Simulation summary

## Hf4TiS5Se5 [P3m1], +2% biaxial strain in the (0001) plane
rVV10 results
cell volume per atom: 24.3 Å³/atom

## cubic K2TaCl6 [Fm-3m]
SevenNet-l3i5 (machine-learned potential) results
cell volume per atom: 29.5 Å³/atom
expt.: volume 27.72 Å³/atom (293 K, diffraction)